First-principles data

| Crystal | Space group | System | Functional | Remark | Result | experimental value |
|---|---|---|---|---|---|---|
| Mn3AgAu | P4/nmm | - | r2SCAN, from the Fermi surface | - | directionally averaged Drude plasma energy 4.20 eV | - |
| sulvanite-type Cu3TaS4 | P-43m | temperature: 300, bands: hse06, carriers: electrons, doping: 19 | phonons at Γ and the response to a field (r2SCAN) | - | zero-frequency dielectric constant ε(0) given to AMSET 6.1; effective polar optical phonon energy ħω_po 47 meV | - |
| sinoite (disilicon dinitride oxide) | - | - | r²SCAN | - | density 2.80 g/cc; decomposition energy (negative if stable) -26 meV/atom; cohesive energy 6.18 eV atom⁻¹ | density = 2.8 g/cm³ (theoretical (fully dense) density) |
| AcIr | Pnma | - | r²SCAN | - | heat of formation -0.62 eV atom⁻¹ | - |
| M-yttrium tantalate | C2/c | - | r2SCAN+rVV10 | without LO-TO splitting | highest-frequency Γ mode without LO–TO splitting 824 1/cm | highest zone-centre phonon = 825 cm⁻¹ (powder, Raman at room temperature) |
| Ba2Pt | P-3m1 | - | r2SCAN+rVV10 | - | computed bandgap energy 0.00 eV | - |
| Ba3NbBi5 | P63/mcm | - | r2SCAN+rVV10 | - | heat of formation -0.73 eV atom⁻¹ | - |
| Ba3Pb5S8 | R3m | - | r²SCAN | - | smallest principal value of the conduction-band effective mass tensor 0.40 m0; heaviest principal electron mass 0.41 m0; electron DOS mass 0.36 m0; energy separation to the next conduction band at the CBM 0.20 eV; minimum CB to CB+1 separation ΔE_min around the CBM 0.15 eV; absolute CBM offset between spin channels 0.00 eV | - |
| manganese germanium diphosphide | I-42d | - | r2SCAN+rVV10 | - | hole effective mass in the heaviest direction 2.10 m0; vertical energy spacing from the valence band edge to the next band below 0.00 eV; minimum CB to CB+1 separation ΔE_min around the CBM 0.11 eV; minimum splitting between the top two valence bands near the VBM 0.00 eV | - |
| Si2P4O3F2 | P21 | gap: G0W0, wavelength: 589, thickness: 500 | G₀W₀@r2SCAN | - | one-shot GW gap E_g to which the spectrum is adjusted 2.08 eV | - |
| Li2YIn | Fm-3m | - | r²SCAN | - | cell volume per atom 20.0 Å³/atom | - |
| PrMg2PdZn2 | Amm2 | - | a learned potential, quasi-harmonic to first order, on a structure that the potential relaxed and DFT didn't | - | average linear thermal expansion coefficient at 300 K (machine-learning potential) 18.1 ppm/°C; Grüneisen parameter γ at 300 K (MLIP) 1.83; thermal pressure coefficient at 300 K from a machine-learning potential 3.67 MPa/K; a-axis CTE at 300 K (MLIP) 10.2 ppm/°C; coefficient of thermal expansion in the b direction at 300 K calculated with a machine learning interatomic potential 21.9 ppm/°C; α_c (300 K, MLIP) 22.1 ppm/°C | - |
| NbS2ICl | P-1 | - | rev-vdW-DF2 | - | density 4.24 g/cc; decomposition energy (negative if stable) 5 meV/atom | - |
| CaAlSiH | P3m1 | - | HSE | - | computed smallest valence-to-conduction band separation at the same k-point 1.69 eV | - |
| AlGeSe | R-3m | - | vdW-DF-cx | - | net magnetization 0.00 μB per atom | - |
| CaMg3Si4P8 | P-4 | - | r²SCAN | - | heat of formation -0.55 eV atom⁻¹ | - |
| NbO2Cl | P21/m | - | r2SCAN+rVV10 | - | net magnetization 0.00 μB per atom | - |
| titanium silicon carbide MAX phase | - | - | PBEsol, at 300 K with vibrations | - | V(300 K) from PBEsol including phonons 11.86 Å³/atom | volume = 11.89 Å³/atom (diffraction) |
| LiAu2I3 | Fmmm | - | HSE | - | computed smallest valence-to-conduction band separation at the same k-point 2.59 eV | - |
| YNi2 | I4/mmm | element: Ni | r2SCAN, with a core hole | - | average Ni 2p3/2 core-electron binding energy (CEBE) in the core-hole approach 852.29 eV; maximum Ni 2p3/2 BE difference between sites 0.05 eV | - |
| YMgPd2 | Fm-3m | - | r2SCAN, from the optical spectrum | - | plasma frequency ω_p of the free electrons 6.30 eV | - |
| Li5Ru2Al4 | R-3m | - | GGA-PBE | - | cell volume per atom 14.5 Å³/atom | - |
| Sr4Cu4Cd | P-3m1 | - | r2SCAN, for the best-conducting or the mean polarisation | - | lowest plasmon energy ħω_p (highest-conductivity or averaged polarization) 7.74 eV | - |
| gittinsite (CaZrSi2O7) | - | - | r²SCAN | - | cell volume per atom 12.4 Å³/atom | volume = 12.38 Å³/atom (diffraction) |
| KBi3O6 | R3 | - | HSE | - | computed smallest valence-to-conduction band separation at the same k-point 2.12 eV | - |
| Li2NiO3 | C2/m | - | r2SCAN+U | - | heat of formation -1.60 eV atom⁻¹ | - |
| CsSbTe2 | R3m | - | r2SCAN+rVV10 | - | heat of formation -0.62 eV atom⁻¹ | - |
| Ba2LuSbO6 | Fm-3m | - | HSE | - | computed bandgap energy 5.41 eV | - |
| BaP2O6 | P21/c | - | r2SCAN+rVV10 | - | heat of formation -2.78 eV atom⁻¹ | - |
| NaPdH4 | Cmmm | - | r2SCAN+rVV10 | - | net magnetization 0.00 μB per atom | - |
| KNaTe | Pnma | - | HSE | - | computed bandgap energy 2.89 eV | - |
| LaNi5Sb3 | Cmcm | - | GGA-PBEsol | - | net magnetization 0.00 μB per atom | - |